| Crystal | Symmetry | System | lab value | Functional | V/N [Å³/atom] |
|---|---|---|---|---|---|
| Sr$_{2}$LaScO$_{5}$ (strontium lanthanum scandium oxide) | P4/mmm, tetragonal | - | - | r2SCAN | 15.7 |
| TiCu$_{3}$P$_{2}$ (titanium copper phosphide) | P2$_{1}$/c, monoclinic | - | - | r2SCAN+rVV10 | 13.1 |
| Co2InAlO6 | R3 | no spin | - | r2SCAN+U | 10.4 |
| MgMoO (magnesium molybdenum oxide) | P2$_{1}$/m, monoclinic | spin-unpolarized | - | r2SCAN | 11.6 |
| intermetallic TaRhZn | Cmcm, orthorhombic | spin-unpolarized | - | r2SCAN | 15.0 |
| YCu$_{3}$O$_{3}$ (yttrium copper oxide) | P4/nmm, tetragonal | - | - | r2SCAN | 12.3 |
| CaPt$_{3}$P$_{2}$F$_{2}$ | C2/m, monoclinic | - | - | r2SCAN | 16.1 |
| Mo4TcO14 | R-3m | - | - | r2SCAN+U | 14.8 |
| Be$_{2}$PdBr$_{6}$ (beryllium palladium bromide) | P2$_{1}$/c, monoclinic | - | - | optB86b-vdW | 26.2 |
| AcBiOS$_{2}$ | P4/nmm, tetragonal | - | - | vdW-DF3-opt2 | 23.8 |
| PdHf$_{2}$O$_{5}$ (palladium hafnium oxide) | P$\bar{1}$, triclinic | - | - | r2SCAN | 11.8 |
| Ta3WCoNi3B4 | Pm | - | - | r2SCAN | 10.6 |
| Zn2GeO3 | Pma2 | - | - | r2SCAN | 13.8 |
| AlIrO3 | P21/c | - | - | r2SCAN | 9.8 |
| CoNiGe (cobalt nickel germanide) | P6$_{3}$/mmc, hexagonal | - | - | r2SCAN | 11.6 |
| intermetallic Mg$_{3}$Co$_{2}$ | P4$_{1}$32, cubic | - | - | r2SCAN | 15.6 |
| Sr$_{2}$Mo$_{2}$O$_{7}$ (strontium molybdenum oxide) | R3m, rhombohedral | - | - | r2SCAN | 13.4 |
| intermetallic RbKAuBi | Ama2, orthorhombic | - | - | r2SCAN+rVV10 | 36.4 |
| α-SnS | - | - | volume 24.54 Å³/atom (diffraction) | r2SCAN+rVV10 | 24.6 |
| PaVN$_{3}$ (protactinium vanadium nitride) | Pnma, orthorhombic | - | - | r2SCAN | 11.2 |
| SiSb | P6$_{3}$/mmc, hexagonal | spin-unpolarized | - | r2SCAN | 29.9 |
| alpha-SnSe | Pnma, orthorhombic | - | SnSe (Fm-3m): volume 27.27 Å³/atom (diffraction) | r2SCAN+rVV10 | 27.2 |
| intermetallic NiCu$_{6}$Sn | Pmmn, orthorhombic | - | - | r2SCAN | 12.7 |
| CuHfTaTe5 | C2/m | - | - | r2SCAN+rVV10 | 28.7 |
| orthorhombic I | Cmce, orthorhombic | - | volume 41.15 Å³/atom (100 K, diffraction) | r2SCAN+rVV10 | 41.0 |
| BaHfWO6 | P-1 | - | - | r2SCAN | 14.6 |
| Ba$_{4}$BiFe$_{5}$O$_{13}$ (barium bismuth iron oxide) | P6$_{3}$mc, hexagonal | - | - | r2SCAN | 15.1 |
| Ba5NiO2 | P-1 | - | - | r2SCAN | 45.2 |
| LuAl$_{3}$O$_{6}$ (lutetium aluminum oxide) | P2$_{1}$/c, monoclinic | spin-unpolarized | - | r2SCAN | 9.5 |
| CuGaAl$_{2}$O$_{5}$ (copper gallium aluminum oxide) | P3m1, trigonal | - | - | r2SCAN | 9.9 |
| C11b NbSi$_{2}$ | - | - | NbSi2 (P6222): volume 14.60 Å³/atom (diffraction) | r2SCAN | 14.7 |
| monoclinic NbGaCoO6 | C2 | - | - | r2SCAN+U | 10.8 |